First-principles data

chalcopyrite AgFeSe2 (space group I-42d) | PBE+D3 | lattice constant a 5.844 Å | c-axis lattice parameter 10.746 Å
BaV2O5(SeO3) (space group Pnma) | LAK | lattice constant a 14.090 Å | b-axis lattice constant 5.406 Å | c-axis lattice parameter 9.059 Å [measured: a = 13.929, b = 5.379, c = 8.985 Å (296 K, diffraction, on the paper's own axes)]
beta-NaFeO2-type LiInS₂ | HSE06 | lattice constant a 6.933 Å | b-axis lattice constant 8.094 Å | c-axis lattice parameter 6.524 Å [measured: a = 6.887, b = 8.05, c = 6.474 Å (diffraction, on the paper's own axes)]
AgPd(IO₃)₃ (space group P1̄, no. 2) | vdW-DF3-opt2 | lattice constant a 7.205 Å | b-axis lattice constant 7.986 Å | c-axis lattice parameter 8.490 Å | lattice angle α 63.46 ° | β angle 76.54 ° | angle between the a and b axes 82.72 °
LuNiSi3 (space group Cmmm) | revPBE+D3 | lattice constant a 3.826 Å | b-axis lattice constant 20.669 Å | c-axis lattice parameter 3.809 Å
pyrochlore KOs₂O₆ | vdW-DF3-opt2 | lattice constant a 10.128 Å [measured: a = 10.099 Å (β-pyrochlore)]
Zr5Ge3 (space group P63/mcm) | MS2 | lattice constant a 8.037 Å | c-axis lattice parameter 5.582 Å [measured: a = 7.99 Å]
LuNi₂B₂C (space group I4/mmm, no. 139) | revPBE | lattice constant a 3.490 Å | c-axis lattice parameter 10.621 Å [measured: a = 3.472 Å (298 K)]